## tetragonal Ni<sub>2</sub>La<sub>3</sub>B<sub>2</sub>N<sub>3</sub> (space group I4/mmm, No. 139)
r²SCAN results
orientation-averaged linear expansion coefficient α(300 K): 10.2 10⁻⁶/K
fully quasi-harmonic thermal expansion coefficient at 300 K: 10.8 10⁻⁶/K
electronic part of the thermal expansion: 0.1 10⁻⁶/K
Grüneisen parameter γ at 300 K: 1.84
isochoric temperature derivative of pressure at 300 K: 4.5 MPa/K
ZPE-induced relative change in equilibrium volume: 0.64 % of volume

## mackinawite (FeS) (space group P4/nmm, No. 129)
r2SCAN+rVV10 results
orientation-averaged linear expansion coefficient α(300 K): 12.9 10⁻⁶/K
fully quasi-harmonic thermal expansion coefficient at 300 K: 14.1 10⁻⁶/K
Grüneisen parameter γ at 300 K: 0.49
isochoric temperature derivative of pressure at 300 K: 0.98 MPa/K
ZPE-induced relative change in equilibrium volume: 0.59 % of volume
average atomic volume at 300 K: 18.62 Å³/atom
experimental value: volume = 16.98 Å³/atom (diffraction); FeS (phase not stated): linear thermal expansion coefficient = 22.1 10⁻⁶/K (293 to 1273 K)

## thiospinel Cr<sub>4</sub>FeCuS<sub>8</sub>
r²SCAN results
orientation-averaged linear expansion coefficient α(300 K): 8.1 10⁻⁶/K
mean CLTE, 300 K to 1000 K: 9.0 10⁻⁶/K
fully quasi-harmonic thermal expansion coefficient at 300 K: 8.4 10⁻⁶/K
Grüneisen parameter γ at 300 K: 1.08
isochoric temperature derivative of pressure at 300 K: 2.3 MPa/K
ZPE-induced relative change in equilibrium volume: 0.55 % of volume

## CsCl-type RuV
r²SCAN results
orientation-averaged linear expansion coefficient α(300 K): 7.6 10⁻⁶/K
mean CLTE, 300 K to 1000 K: 8.0 10⁻⁶/K
fully quasi-harmonic thermal expansion coefficient at 300 K: 8.0 10⁻⁶/K
Grüneisen parameter γ at 300 K: 1.89
isochoric temperature derivative of pressure at 300 K: 5.6 MPa/K
ZPE-induced relative change in equilibrium volume: 0.31 % of volume

## orthorhombic Al<sub>2</sub>Sr<sub>3</sub>N<sub>4</sub> (space group Pnna, No. 52)
r²SCAN results
orientation-averaged linear expansion coefficient α(300 K): 9.1 10⁻⁶/K
mean CLTE, 300 K to 1000 K: 10.4 10⁻⁶/K
fully quasi-harmonic thermal expansion coefficient at 300 K: 9.5 10⁻⁶/K
Grüneisen parameter γ at 300 K: 1.21
isochoric temperature derivative of pressure at 300 K: 2.5 MPa/K
ZPE-induced relative change in equilibrium volume: 0.71 % of volume

## Ta3W (space group Immm)
r²SCAN results
orientation-averaged linear expansion coefficient α(300 K): 5.5 10⁻⁶/K
mean CLTE, 300 K to 1000 K: 5.7 10⁻⁶/K
fully quasi-harmonic thermal expansion coefficient at 300 K: 5.6 10⁻⁶/K
electronic part of the thermal expansion: 0.1 10⁻⁶/K
Grüneisen parameter γ at 300 K: 1.56
isochoric temperature derivative of pressure at 300 K: 3.7 MPa/K

## hexagonal Hf<sub>5</sub>Si<sub>3</sub> (space group P6<sub>3</sub>/mcm, No. 193)
r²SCAN results
orientation-averaged linear expansion coefficient α(300 K): 7.2 10⁻⁶/K
mean CLTE, 300 K to 1000 K: 7.7 10⁻⁶/K
fully quasi-harmonic thermal expansion coefficient at 300 K: 7.5 10⁻⁶/K
electronic part of the thermal expansion: 0.1 10⁻⁶/K
Grüneisen parameter γ at 300 K: 1.50
isochoric temperature derivative of pressure at 300 K: 3.1 MPa/K

## tetragonal AlAg<sub>2</sub>BSe<sub>4</sub> (space group I-4, No. 82)
r²SCAN results
orientation-averaged linear expansion coefficient α(300 K): 7.7 10⁻⁶/K
fully quasi-harmonic thermal expansion coefficient at 300 K: 8.0 10⁻⁶/K
Grüneisen parameter γ at 300 K: 0.91
isochoric temperature derivative of pressure at 300 K: 1.5 MPa/K
ZPE-induced relative change in equilibrium volume: 0.50 % of volume
average atomic volume at 300 K: 22.05 Å³/atom

## Li4(OH)3Br (space group P21/m)
r²SCAN results
orientation-averaged linear expansion coefficient α(300 K): 28.0 10⁻⁶/K
Grüneisen parameter γ at 300 K: 0.71
isochoric temperature derivative of pressure at 300 K: 1.6 MPa/K
ZPE-induced relative change in equilibrium volume: 1.88 % of volume
average atomic volume at 300 K: 12.37 Å³/atom
theoretical density at a temperature of 300 K: 1.94 g/cm3
experimental value: volume = 12.19 Å³/atom (diffraction); Li4(OH)3Br (phase not stated): density = 1.85 g/cm³ (solid close to the peritectic temperature of 289 C)

## CaFe2O4-type Y<sub>2</sub>SrO<sub>4</sub>
r²SCAN results
orientation-averaged linear expansion coefficient α(300 K): 10.3 10⁻⁶/K
mean CLTE, 300 K to 1000 K: 11.4 10⁻⁶/K
fully quasi-harmonic thermal expansion coefficient at 300 K: 10.8 10⁻⁶/K
Grüneisen parameter γ at 300 K: 1.52
isochoric temperature derivative of pressure at 300 K: 3.6 MPa/K
ZPE-induced relative change in equilibrium volume: 0.65 % of volume
experimental value: linear thermal expansion coefficient = 10.7 10⁻⁶/K (CaFe2O4 type, orthorhombic, ceramic, 300 to 1773 K, differential dilatometer)

## NaMgBO3 (space group C2/c)
r²SCAN results
orientation-averaged linear expansion coefficient α(300 K): 15.8 10⁻⁶/K
fully quasi-harmonic thermal expansion coefficient at 300 K: 17.8 10⁻⁶/K
Grüneisen parameter γ at 300 K: 1.50
isochoric temperature derivative of pressure at 300 K: 4.2 MPa/K
ZPE-induced relative change in equilibrium volume: 1.28 % of volume
average atomic volume at 300 K: 10.11 Å³/atom
experimental value: volume = 10.02 Å³/atom (295 K, diffraction)

## diamond cubic Sn
r²SCAN results
orientation-averaged linear expansion coefficient α(300 K): 6.3 10⁻⁶/K
mean CLTE, 300 K to 1000 K: 6.6 10⁻⁶/K
fully quasi-harmonic thermal expansion coefficient at 300 K: 6.5 10⁻⁶/K
electronic part of the thermal expansion: 0.1 10⁻⁶/K
Grüneisen parameter γ at 300 K: 0.70
isochoric temperature derivative of pressure at 300 K: 0.79 MPa/K
experimental value: linear thermal expansion coefficient = 5.4 10⁻⁶/K (α, diamond); Sn (tetragonal, I41/amd): Grüneisen parameter = 2.14 (298 K)

## zinc-blende AlP (space group F-43m)
r²SCAN results
orientation-averaged linear expansion coefficient α(300 K): 3.5 10⁻⁶/K
mean CLTE, 300 K to 1000 K: 4.5 10⁻⁶/K
fully quasi-harmonic thermal expansion coefficient at 300 K: 3.5 10⁻⁶/K
Grüneisen parameter γ at 300 K: 0.56
isochoric temperature derivative of pressure at 300 K: 0.92 MPa/K
ZPE-induced relative change in equilibrium volume: 0.49 % of volume
experimental value: linear thermal expansion coefficient = 4.5 10⁻⁶/K (300 K)

## rhombohedral BaAl<sub>2</sub>O<sub>7</sub>B<sub>2</sub> (space group R32, No. 155)
r²SCAN results
orientation-averaged linear expansion coefficient α(300 K): -2.1 10⁻⁶/K
mean CLTE, 300 K to 1000 K: -0.9 10⁻⁶/K
fully quasi-harmonic thermal expansion coefficient at 300 K: -2.3 10⁻⁶/K
Grüneisen parameter γ at 300 K: -0.35
isochoric temperature derivative of pressure at 300 K: -0.60 MPa/K
ZPE-induced relative change in equilibrium volume: 0.62 % of volume

## orthorhombic YF3 (space group Pnma)
r²SCAN results
orientation-averaged linear expansion coefficient α(300 K): 14.8 10⁻⁶/K
Grüneisen parameter γ at 300 K: 1.61
isochoric temperature derivative of pressure at 300 K: 4.7 MPa/K
ZPE-induced relative change in equilibrium volume: 0.90 % of volume
average atomic volume at 300 K: 12.17 Å³/atom
theoretical density at a temperature of 300 K: 4.98 g/cm3
experimental value: volume = 11.95 Å³/atom (diffraction), density = 5.069 g/cm³ (orthorhombic YF3 type, X-ray density, X-ray diffraction)

## tetragonal CdCu<sub>2</sub>GeTe<sub>4</sub> (space group I-42m, No. 121)
r2SCAN+rVV10 results
orientation-averaged linear expansion coefficient α(300 K): 9.2 10⁻⁶/K
mean CLTE, 300 K to 1000 K: 9.7 10⁻⁶/K
fully quasi-harmonic thermal expansion coefficient at 300 K: 9.8 10⁻⁶/K
electronic part of the thermal expansion: 0.1 10⁻⁶/K
Grüneisen parameter γ at 300 K: 1.04
isochoric temperature derivative of pressure at 300 K: 1.5 MPa/K

## tetragonal BeHgSe<sub>2</sub> (space group I-42d, No. 122)
r²SCAN results
orientation-averaged linear expansion coefficient α(300 K): 8.8 10⁻⁶/K
mean CLTE, 300 K to 1000 K: 9.9 10⁻⁶/K
fully quasi-harmonic thermal expansion coefficient at 300 K: 9.1 10⁻⁶/K
Grüneisen parameter γ at 300 K: 0.98
isochoric temperature derivative of pressure at 300 K: 1.6 MPa/K
ZPE-induced relative change in equilibrium volume: 0.63 % of volume

## AlB2-type YB<sub>2</sub>
r²SCAN results
orientation-averaged linear expansion coefficient α(300 K): 6.7 10⁻⁶/K
mean CLTE, 300 K to 1000 K: 8.5 10⁻⁶/K
fully quasi-harmonic thermal expansion coefficient at 300 K: 6.9 10⁻⁶/K
Grüneisen parameter γ at 300 K: 1.32
isochoric temperature derivative of pressure at 300 K: 3.3 MPa/K
ZPE-induced relative change in equilibrium volume: 0.82 % of volume
experimental value: linear thermal expansion coefficient = 8.5 10⁻⁶/K (AlB2 type, along c, 293 to 873 K)

## A15 AuZr<sub>3</sub>
r²SCAN results
orientation-averaged linear expansion coefficient α(300 K): 8.8 10⁻⁶/K
mean CLTE, 300 K to 1000 K: 9.1 10⁻⁶/K
fully quasi-harmonic thermal expansion coefficient at 300 K: 9.2 10⁻⁶/K
electronic part of the thermal expansion: 0.1 10⁻⁶/K
Grüneisen parameter γ at 300 K: 1.65
isochoric temperature derivative of pressure at 300 K: 3.2 MPa/K

## ZnMnGeO4 (space group Pnma)
r2SCAN+U results
orientation-averaged linear expansion coefficient α(300 K): 10.3 10⁻⁶/K
mean CLTE, 300 K to 1000 K: 11.5 10⁻⁶/K
fully quasi-harmonic thermal expansion coefficient at 300 K: 10.8 10⁻⁶/K
Grüneisen parameter γ at 300 K: 1.38
isochoric temperature derivative of pressure at 300 K: 3.8 MPa/K
ZPE-induced relative change in equilibrium volume: 0.73 % of volume

## orthorhombic Sc<sub>2</sub>SeS<sub>2</sub> (space group Immm, No. 71)
r²SCAN results
orientation-averaged linear expansion coefficient α(300 K): 9.6 10⁻⁶/K
mean CLTE, 300 K to 1000 K: 10.3 10⁻⁶/K
fully quasi-harmonic thermal expansion coefficient at 300 K: 10.0 10⁻⁶/K
Grüneisen parameter γ at 300 K: 1.01
isochoric temperature derivative of pressure at 300 K: 1.7 MPa/K
ZPE-induced relative change in equilibrium volume: 0.50 % of volume

## hexagonal TiGe<sub>2</sub> (space group P6<sub>2</sub>22, No. 180)
r²SCAN results
orientation-averaged linear expansion coefficient α(300 K): 12.8 10⁻⁶/K
mean CLTE, 300 K to 1000 K: 13.5 10⁻⁶/K
fully quasi-harmonic thermal expansion coefficient at 300 K: 13.7 10⁻⁶/K
electronic part of the thermal expansion: 0.1 10⁻⁶/K
Grüneisen parameter γ at 300 K: 1.89
isochoric temperature derivative of pressure at 300 K: 4.7 MPa/K